With PBE+U, we obtain for La<sub>3</sub>Mn<sub>2</sub>O<sub>7</sub> [Cmcm, orthorhombic] a maximum local spin moment of 4.280 μB.
Calculations on Sn<sub>2</sub>ZnSeTe<sub>2</sub> [P3m1, trigonal] with AM05 yield a mean atomic volume of 27.4 Å³/atom.
With DFT (r2SCAN), we obtain for rutile titanium dioxide a computed bandgap energy of 2.14 eV. Measurements on TiO2 (P42/mnm) find a band gap of 3.0 eV (rutile, bulk).
With DFT (r2SCAN), we obtain for InGaTeSe [P2/m, monoclinic] (-1.6% uniaxial strain along [001]) a largest Se–ligand distance in the first coordination shell of 3.138 Å and an avg. transverse strain ε<sub>T</sub> of 0.444 %.
Calculations on h-boron nitride [P6<sub>3</sub>/mmc, hexagonal] with optB88-vdW (remark: doubtful) yield a hole effective mass (harmonic mean over directions) of 0.957 mₑ.
With PBE+D3, we obtain for AgCuAs2S2 [Pmn21, No. 31] (uniaxial strain ε = -1% along [100]) a mean density of states in a window of roughly ±0.4 eV centred on E<sub>F</sub> of 0.087 states/eV per atom, an energy difference ΔE with respect to the unstrained lattice of 0.381 meV/atom and an applied uniaxial stress (σ > 0 for tension) of -0.608 GPa.
Calculations on Mg<sub>3</sub>Zn<sub>4</sub>O<sub>7</sub> [R3m, rhombohedral] (R3m order with 14% unlike pairs) with DFT (PBE) yield a relative energy taking the R3m atomic ordering with 29% unlike-species pairs as zero of 3.373 meV/atom.
Calculations on Ba2Mn5C4 [Fmm2] with DFT (PBE) yield an a-axis length of 5.136 Å, a cell length b of 10.52 Å and a unit-cell parameter c of 10.59 Å.
Calculations on spinel cadmium chromium sulfide (+2.25% biaxial strain in the (001) plane) with DFT (r2SCAN) yield a maximum local spin moment of 2.814 μB, an energy difference ΔE with respect to the unstrained lattice of 5.995 meV/atom and an average in-plane stress (tensile positive) of 2.175 GPa. When unstrained CdCr2S4 (normal cubic spinel, Fd-3m) is measured, the ordered moment is 3 μB (single crystal, for Cr, 2 K, SQUID magnetometry).
Calculations on BaSrGe<sub>2</sub>O<sub>6</sub> [P4/mmm, tetragonal] with DFT (PBEsol) yield a ΔE<sub>f</sub> of -2.27 eV per atom.
With DFT-LDA, we obtain for Zr<sub>2</sub>CO [Fd-3m, cubic] a mean atomic volume of 12.0 Å³/atom.
Calculations on cubic rubidium hexaiodotellurate with DFT (r2SCAN) yield a mean atomic volume of 45.3 Å³/atom.
With DFT (PBEsol), we obtain for spinel nickel germanate (spins alternating (001) planes) an a-axis length of 8.204 Å, a mass density of 6.112 g/cm3 and a ⟨d<sub>NN</sub>⟩ of 1.867 Å. Measurements on Ni2GeO4 (spinel, Fd-3m) find a = 8.22 Å.
Calculations on InBAsSb [P3m1, trigonal] with PET-MAD-S 1.6 (machine-learned potential) yield a ΔE<sub>f</sub> of 0.12 eV per atom.
Calculations on Pb<sub>3</sub>Si [P-4m2, tetragonal] with rSCAN yield a mean density of states in a window of roughly ±0.2 eV centred on E<sub>F</sub> of 0.223 states/eV per atom and an avg. Fermi velocity v<sub>F</sub> of 6.639 10⁵ m/s.
Calculations on CuGaO2 [P3m1] with SevenNet-0 (machine-learned potential) (remark: without LO-TO splitting) yield a maximum zone-center phonon frequency (no LO-TO splitting) of 564 cm^-1. When CuGaO2 (rhombohedral delafossite, R-3m) is measured, the highest zone-centre phonon is 729 cm⁻¹ (Raman spectroscopy).